DFT results

According to r2SCAN, a Cr(Al) center in tetragonal MgAl2O4 [I4_1/amd] (substitution level 1/8) has a theoretical max. energy gap near EF of 3.390 eV and a theoretical occupied-unoccupied gap of 3.390 eV.

According to HSE06, tetragonal AgAlSiTe4 [I-4] has a theoretical max. energy gap near EF of 1.950 eV and a theoretical occupied-unoccupied gap of 1.950 eV.

According to PBEsol, an Ag(i)^{0} center in triclinic TiAgF6 [P-1] (32-atom supercell) has a theoretical max. energy gap near EF of 2.538 eV and a theoretical occupied-unoccupied gap of 0.000 eV.

Experimentally, Ba2In2O5 (Ima2) has an optical gap of 2.94 eV (at an unstated temperature, by diffuse reflectance spectroscopy, on a polycrystal). According to HSE06, a v(In)^{0} center in monoclinic Ba2In2O5 [C2/c] (36-atom supercell) has a theoretical max. energy gap near EF of 1.610 eV, a theoretical occupied-unoccupied gap of 1.610 eV, a M_tot per cell of 3 μB and a maximum spin magnetic moment on a single atom of 0.668 μB.

According to LAK, a S(P) center (next to 3 Al and 1 In) in orthorhombic InAl5P6 [C222] (substitution level 1/12) has a theoretical max. energy gap near EF of 2.250 eV and a theoretical occupied-unoccupied gap of 0.000 eV.

At the r2SCAN+D4 level, S substituting for Se (site 2 of 4) in InGaSe2 [P-6m2] (1 in 24) shows a theoretical max. energy gap near EF of 0.948 eV and a theoretical occupied-unoccupied gap of 0.948 eV.

According to AK13, Ru substituting for Ti in β-Al2TiO5 [Cmcm] (25% Ru) has a theoretical max. energy gap near EF of 0.751 eV and a theoretical occupied-unoccupied gap of 0.751 eV.

According to HSE06, a Mg(Sn)^{0} center in rhombohedral MgIn2SnO6 [R3] (40-atom supercell) has a theoretical max. energy gap near EF of 2.719 eV, a theoretical occupied-unoccupied gap of 0.566 eV, a M_tot per cell of 2 μB and a maximum spin magnetic moment on a single atom of 0.412 μB.

According to HSE06, triclinic Mg3Al2Pb10S15 [P1] (near configuration) has a theoretical max. energy gap near EF of 0.457 eV and a theoretical occupied-unoccupied gap of 0.016 eV.

At the HSE06 level, a Sb(Te) center (site 1 of 4) in orthorhombic Cd6HgSe3Te4 [Imm2] (substitution level 1/8) (remark: doubtful) shows a theoretical max. energy gap near EF of 0.738 eV.

According to HSE06, a v(In)^{0} center in monoclinic In2Ga3AlAs6 [P2] (24-atom supercell) has a theoretical max. energy gap near EF of 0.711 eV and a theoretical occupied-unoccupied gap of 0.000 eV.

At the HSE06 level, Cs substituting for K in K4AuCuAs2 [C2/m] (1 in 16) shows a theoretical max. energy gap near EF of 1.689 eV and a theoretical occupied-unoccupied gap of 1.689 eV.